Calculations on Al₂Ca₃Si₃O₁₂ garnet with r²SCANh yield an effective isotropic shear modulus μ of 111 GPa, a Young's modulus of a randomly oriented polycrystal of 275 GPa, a ν_iso of 0.238, a second-order elastic constant C11 of 333 GPa, a second-order elastic constant C12 of 95.5 GPa and a second-order elastic constant C13 of 95.5 GPa. Experiment gives it a shear modulus of 104 GPa (garnet), a Poisson's ratio of 0.237 (grossular garnet, 300 K, isotropic average from elastic moduli), a C11 of 321.7 GPa (grossular, garnet, single crystal, 298 K, 99 mol% grossular) and a C12 of 91 GPa (295 K, Brillouin scattering). Calculations on spinel Cr₂HgSe₄ with LAK yield a cell volume per atom of 24 Å3/atom. With PBEsol, we obtain for C15 Al₂Ca an effective isotropic shear modulus μ of 43.5 GPa, a Young's modulus of a randomly oriented polycrystal of 105 GPa, a ν_iso of 0.206, a second-order elastic constant C11 of 118 GPa, a second-order elastic constant C12 of 30.3 GPa and a second-order elastic constant C13 of 30.3 GPa. When it is measured, the Young's modulus is 85.5 GPa (nanoindentation) and the C11 is 97 GPa. Calculations on parascandolaite (MgKF₃) with B3LYP (remark: without LO-TO splitting) yield a highest Γ-point phonon frequency of 432 cm^-1. In the lab, it shows a highest zone-centre phonon of 456.7 cm⁻¹ (single crystal, infrared reflectivity at room temperature).